Computed values

rhombohedral LaNiAl₄Ge₂ in R-3m, #166, +2% biaxial strain in the (0001) plane | HSE06 | volume: 20.0 Å³ per atom
MgIr2 in Fd-3m | MACE-MPA-0 (machine-learned potential) | volume: 16.4 Å³ per atom; vs measured: MgIr2 (P63/mmc): volume 16.17 Å³/atom (diffraction)
CsAuTe3 in C2/c | PET-OMat-S (machine-learned potential) | volume: 40.5 Å³ per atom
hexagonal niobium monotelluride in P-6m2, #187 | MACE-MPA-0 (machine-learned potential) | volume: 20.9 Å³ per atom
Mg2PN3 in Cmc21 | PBEsol | volume: 10.8 Å³ per atom; vs measured: volume 10.87 Å³/atom (diffraction)
monoclinic Mg₂Au₂Ga in C2/m, #12 | HSEsol | volume: 18.5 Å³ per atom
orthorhombic W₂TaAl₃ in Cmmm, #65 | PET-OMat-S (machine-learned potential) | volume: 15.9 Å³ per atom
Mg2C3 in Pnnm | vdW-DF | volume: 13.2 Å³ per atom
monoclinic Rb₂ThSnS₄ in P2/m, #10 | r2SCAN+SOC | volume: 29.8 Å³ per atom
rhombohedral Al₃B₂P₅ in R3m, #160 | r²SCAN | volume: 17.0 Å³ per atom
orthorhombic In₄GaSb₅ in Imm2, #44, -1.2% biaxial strain in the (001) plane | PBEsol | volume: 33.0 Å³ per atom
ZnIn3AsTe4 in P1 | r2SCAN+D4 | volume: 32.5 Å³ per atom
trigonal lithium hexafluorogermanate in P-31m, #162 | PBEsol | volume: 9.8 Å³ per atom; vs measured: Li2GeF6 (P321): volume 10.48 Å³/atom (diffraction)
tetragonal LuMgNO in P4/mmm, #123 | HSE06 | volume: 11.9 Å³ per atom
tetragonal Ba₂CoAuN in P4/mmm, #123, at 3 GPa | SOGGA | volume: 21.3 Å³ per atom
tetragonal CdZnO₂ in I-42d, #122 | PBEsol | volume: 13.7 Å³ per atom
trigonal MgHg₅Se₄Te₂ in P3m1, #156 | r²SCAN | volume: 31.0 Å³ per atom
hexagonal titanium(IV) telluride in P6₃mc, #186, +1.5% biaxial strain in the (0001) plane | r2SCAN+D3(BJ) | volume: 28.0 Å³ per atom; vs measured: unstrained TiTe2 (P-3m1): volume 26.76 Å³/atom (diffraction)
trigonal Cd₃PbS₃Te in P3m1, #156 | PBEsol | volume: 29.2 Å³ per atom
rhombohedral Zn₃Ga₂Se₆ in R3, #146 | PET-OMAD-S (machine-learned potential) | volume: 23.4 Å³ per atom
tetragonal Ca₂La₄In₂SO in I4/mmm, #139 | PBEsol | volume: 27.4 Å³ per atom
rhombohedral zinc metagermanate in R-3c, #167 | MACE-MPA-0 (machine-learned potential) | volume: 11.6 Å³ per atom
orthorhombic TaMoRuPt in Ama2, #40 | HSE06 | volume: 15.5 Å³ per atom
tetragonal Mg₃ScAg₄ in P4/mmm, #123 | MACE-MPA-0 (machine-learned potential) | volume: 19.1 Å³ per atom
Ti5Te in Cmmm, at 8 GPa | MACE-MPA-0 (machine-learned potential) | volume: 16.3 Å³ per atom
monoclinic barium sulphite in P2₁/m, #11 | r²SCAN | volume: 16.3 Å³ per atom
tetragonal CdSn₄Te₅ in I4, #79 | vdW-DF | volume: 35.9 Å³ per atom
Cd4SeS2Te in Pm | PBEsol | volume: 27.7 Å³ per atom
orthorhombic ZrSSe in Pnma, #62 | SevenNet-l3i5 (machine-learned potential) | volume: 22.1 Å³ per atom
monoclinic GaAl₃N₃As in Pm, #6, +0.8% uniaxial strain along [100] | PBEsol | volume: 13.2 Å³ per atom
In2Ga5N6Sb in R3m | r²SCAN | volume: 14.9 Å³ per atom
tetragonal Cs₂PtF₄Cl₂ in I4/mmm, #139, -1% uniaxial strain along [001] | r2SCAN+SOC | volume: 22.8 Å³ per atom